DFT results

PBEsol predicts that monoclinic Ti₂HfO₅ (Cm) ((001)-plane biaxial strain: -1.2%) has a volume of 11.4 Å^3/atom.

r2SCAN+rVV10 predicts that 2H-WSe2 (P63/mmc) (-1.2% biaxial strain in the (0001) plane) has a volume of 20.3 Å^3/atom. As measured, unstrained WSe2 (P63/mmc) has a volume of 20.15 Å³/atom (diffraction).

PBE predicts that tetragonal InBP₂ (P4̄m2) has a volume of 18.0 Å^3/atom.

MACE-MPA-0 (machine-learned potential) predicts that orthorhombic SrInGe (Pnma) has a volume of 27.8 Å^3/atom.

SevenNet-0 (machine-learned potential) predicts that trigonal MgZn₃O₄ (P3m1) has a volume of 12.4 Å^3/atom.

SevenNet-l3i5+D3(BJ) (machine-learned potential) predicts that rhombohedral LiAgSbNbO₆ (R3) has a volume of 11.5 Å^3/atom.

MACE-MPA-0 (machine-learned potential) gives VWO5 (I4mm) a volume of 17.5 Å^3/atom.

PBE predicts that trigonal InAlPSb (P3m1) ((101̄0)-plane biaxial strain: -2.4%) has a volume of 27.1 Å^3/atom.